Computed values

Crystal	Symmetry	System	Functional	Remark	Result	measured
LaRh	Cmcm	-	rVV10	-	atomic volume 24.6 A^3/atom	-
rock-salt RbI	Fm-3m	-	revPBE+D3	-	highest zone-center phonon frequency with LO-TO splitting 102 cm⁻¹; LO(Γ) frequency 102 cm⁻¹	zone-centre LO phonon = 101 cm⁻¹
orthorhombic Ba4Ru3O10	Cmce	-	HSEsol	-	calculated energy band gap 1.58 eV	-
ReSi	P213	-	r2SCAN+rVV10	-	cohesive energy 6.71 eV per atom	-
perovskite potassium magnesium fluoride	-	-	LAK	-	shear modulus (isotropic average) 55.7 GPa; isotropic Young's modulus 137 GPa; polycrystalline Poisson's ratio ν 0.233; elastic constant C11 166 GPa; elastic constant C12 45.7 GPa; elastic constant C13 45.7 GPa	shear modulus = 48.8 GPa, Poisson's ratio = 0.233 (perovskite, single crystal, 293 K, Hill average of single-crystal constants, ultrasonic pulse), C11 = 138 GPa, C12 = 44.1 GPa (298 K, ultrasonic pulse superposition)
Fe3C-type Pd3Si	-	-	SCAN	-	atomic volume 14.3 A^3/atom	-
orthorhombic Li2SiO3 (lithium metasilicate)	Cmc21	geometry: r2SCAN	r2SCAN with independent particles and HSE06's gap, where absorption reaches 1 per μm	by direct transitions alone, 0.64 eV above the indirect gap	calculated optical gap E_opt 7.82 eV	-
monoclinic Li2WO3(TeO3)	P21/c	-	rev-vdW-DF2	-	calculated energy band gap 3.42 eV	-